- MgO, uniaxial [111] strain of +3%: PET-MAD-S 1.6 (machine-learned potential) atomic volume 9.5 Å³/atom [experiment: unstrained MgO (Fm-3m): volume = 9.33 Å³/atom (diffraction)]
- nitratine (NaNO3) (space group R-3c), +1% uniaxial strain along [11-20]: GGA-PBE energy relative to the unstrained structure 0.169 meV/atom, longitudinal stress in uniaxial tension (+) or compression (−) 0.394 GPa
- bcc In: GGA-PBEsol atomic volume 25.8 Å³/atom [experiment: In (I4/mmm): volume = 25.49 Å³/atom (diffraction)]
- CdO (space group P6₃/mmc, hexagonal): PBE+D3(BJ) ρ 5.801 g/cm^3, ⟨dNN⟩ 2.116 angstrom, lattice constant a 3.665 angstrom, c-axis lattice parameter 6.318 angstrom, smallest separation between any cadmium atom and another atom 2.116 angstrom [experiment: CdO (halite type, Fm-3m): density = 8.21 g/cm³]
- SiSn (space group P6₃mc, hexagonal), +0.5% biaxial strain parallel to (0001): GFN1-xTB (tight binding) atomic volume 27.7 Å³/atom
- cubic Laves phase Cu₂Mg: PBE+D3 atomic volume 13.8 Å³/atom [experiment: volume = 14.42 Å³/atom (diffraction)]
- Nb₂TiN₃ (space group P3̄m1, trigonal): GGA-PBEsol atomic volume 10.1 Å³/atom
- InAgSTe (space group I2₁2₁2₁, orthorhombic), uniaxial [010] strain of -1.5%: PBE+D3 energy relative to the unstrained structure 0.506 meV/atom, longitudinal stress in uniaxial tension (+) or compression (−) -0.378 GPa
- Fe (space group I4/mmm, tetragonal), -3.6% biaxial strain parallel to (110): r²SCAN magnetic moment per atom 0.00 μB per atom [experiment: Fe (bct, I4/mmm): saturation moment per atom = 2.2 μB (40 K, 0.8 nm film on MgO(001), Au capped, polarised neutron reflection)]
- Ga₂In₂As₃P (space group P3m1, trigonal), +1% biaxial strain parallel to (101̄0): GFN1-xTB (tight binding) energy relative to the unstrained structure 1.650 meV/atom, mean biaxial stress (tension positive) 1.078 GPa
- MnCo (space group Pm3̄m, cubic): r²SCAN (remark: doubtful) average band velocity magnitude at EF 3.386 10⁵ m/s
- TlLaMg (space group P6̄2m, hexagonal), +1.6% [112̄0] uniaxial strain, lateral dimensions fixed: GGA-PBEsol calculated band gap 0.00 eV
- Cd₃BN₃ (space group P4/mmm, tetragonal): HSEsol calculated band gap 0.00 eV
- BiSb₃Se₃Te₃ (space group R3m, rhombohedral): r2SCAN+rVV10 (remark: doubtful: it includes the strain energy of another functional's geometry) E_form -0.25 eV per atom
- TiSi (space group Cmmm, orthorhombic), +1% biaxial strain parallel to (100): r²SCAN DOS within ~0.2 eV of EF 0.532 states/eV per atom, energy relative to the unstrained structure 1.673 meV/atom, mean biaxial stress (tension positive) 2.037 GPa
- wurtzite CdTe (space group P63mc), started as wurtzite: Stillinger-Weber (force field) C44 14.13 GPa, Poisson's ratio (Hill) 0.269, aggregate compressional wave velocity VP 2.894 km s⁻¹, vt (polycrystal) 1.628 km s⁻¹, elastic Debye temperature θD 165.8 K [experiment: CdTe (F-43m): Debye temperature = 158 K (from elastic constants, from measured elastic constants); CdTe (zincblende, F-43m): Poisson's ratio = 0.41, longitudinal speed of sound = 3.35 km/s, transverse speed of sound = 1.7 km/s (300 K)]